AlCuFe2C (P4/mmm, No. 123) was studied in r²SCAN, where its net spin moment equals 0.79 μB per atom. In experiments on unstrained CaAs (P-62m), the volume is 26.39 Å³/atom (diffraction). CaAs (P-62m) (+0.5% uniaxial strain along [0001]) was studied in MACE-MPA-0 (machine-learned potential), where its V/N equals 26.6 Å3/atom. SnPtS2Te2 (Imm2) was studied in PET-OMAD-S (machine-learned potential) (remark: without LO-TO splitting), where its highest optical phonon frequency at Γ equals 284 cm⁻¹. Within MACE-MPA-0 (machine-learned potential), Cu5MnSb (P4/mmm, No. 123) is found to have a formation energy from the elements of 0.12 eV per atom. Ba2MnWO6 (barium manganese tungstate) (Fm-3m, No. 225) (at 10 gigapascals) was studied in PBEsol, where its net spin moment equals 0.37 μB per atom. Cu4CoPd (Pmmm, No. 47) was studied in WC, where its net spin moment equals 0.27 μB per atom. Within r²SCAN, Sc3Mg5 (Cmmm, No. 65) is found to have a wavenumber of the lowest-lying optical phonon at the Brillouin zone centre (negative if imaginary) of 82.97 cm⁻¹. IrSr2 (C2/m, No. 12) was studied in r²SCAN, where its power reflection coefficient at 589 nm equals 40.09 %, its refractive index at a wavelength of 589 nm equals 2.554, its imaginary refractive index (589 nm) equals 2.103, its refractive index at a wavelength of 193 nm equals 1.030 and its imaginary refractive index (193 nm) equals 1.198. BiSn2Cu4Sb (F222, No. 22) was studied in r²SCAN, where its V/N equals 20.1 Å3/atom. In experiments on Ta2O5 (Pmmm), the volume is 12.73 Å³/atom (diffraction). Ta2O5 (tantala) (Cmmm, No. 65) was studied in SevenNet-l3i5 (machine-learned potential), where its V/N equals 14.2 Å3/atom. InScY2N4 (C2, No. 5) was studied in vdW-DF3-opt1 (remark: doubtful: it includes the strain energy of another functional's geometry), where its formation energy from the elements equals -1.49 eV per atom. Within r²SCAN-L, Ni7Mo (Fm-3m, No. 225) ((001) in-plane biaxial strain of -4.5%) is found to have a spin polarization ratio near the Fermi energy of -25.97 % and a maximum local spin moment of 0.647 Bohr magnetons. Within r²SCAN, InAu6Sb (I4/mmm, No. 139) is found to have a single-crystal elastic constant C33 of 227.3 GPa, a single-crystal elastic constant C44 of 17.76 GPa, a Poisson's ratio (Voigt–Reuss–Hill average) of 0.414, a speed of sound (longitudinal, polycrystalline) of 3.044 km/s, a polycrystalline shear wave velocity of 1.167 km/s and a Debye temperature (elastic) of 146.9 K. Within PBEsol, In2AgLiSe4 (I-4, No. 82) ((100) in-plane biaxial strain of +2%) is found to have an electron band mass of 0.10 m₀. LiFeC2O6 (R-3) was studied in PBEsol (remark: not the ground state), where its V/N equals 9.2 Å3/atom. Within r²SCAN, chalcopyrite beryllium silicon nitride (I-42d, No. 122) is found to have a calculated smallest valence-to-conduction band gap at the same k-point of 4.214 eV. As measured, Pd2Si (P-62m) has a volume of 13.94 Å³/atom (diffraction). Within r²SCAN, Pd2Si (P-62m) is found to have a V/N of 14.1 Å3/atom. In experiments on Sr3V2O8 (R-3m), the volume is 14.10 Å³/atom (diffraction). Within r²SCAN, Sr3V2O8 (R-3m) is found to have a V/N of 14.1 Å3/atom. Within HSE06, Al4AgCo2Ir (C2/m, No. 12) (ordered, space group R-3m) is found to have a density of electronic states g(E) within roughly 0.4 eV on either side of the Fermi level of 0.412 states/eV per atom. CoIrSc2 (I41/amd, No. 141) was studied in PET-OMat-S (machine-learned potential), where its G_VRH equals 64.98 GPa, its polycrystalline Young's modulus (Hill) equals 168.2 GPa, its Γ-point frequency of the computational cell's topmost phonon branch equals 334.9 cm⁻¹, its energy relative to the P4/mmm ordering with 67% unlike pairs equals 3.653 meV per atom, its Poisson's ratio (Voigt–Reuss–Hill average) equals 0.294 and its speed of sound (longitudinal, polycrystalline) equals 5.039 km/s. Zn4CdMgO6 (P3, No. 143) ((0001) in-plane biaxial strain of -3%) was studied in PBEsol, where its V/N equals 12.1 Å3/atom. Within r²SCAN-L, Sc4C3 (I-43d, No. 220) ((110) in-plane biaxial strain of -2.4%, no out-of-plane cell relaxation) is found to have an E(ε) − E(0) of 15.97 meV per atom and an average in-plane normal stress (+ tensile, − compressive) of -7.748 GPa. Within LDA (VWN)+SOC, AlCu5 (P2/m) is found to have a density of electronic states g(E) within roughly 0.2 eV on either side of the Fermi level of 0.277 states/eV per atom. CoPt4 (I4/mmm) (+1.6% biaxial strain in the (001) plane) was studied in MACE-MPA-0 (machine-learned potential), where its E(ε) − E(0) equals 5.961 meV per atom and its average in-plane normal stress (+ tensile, − compressive) equals 3.785 GPa.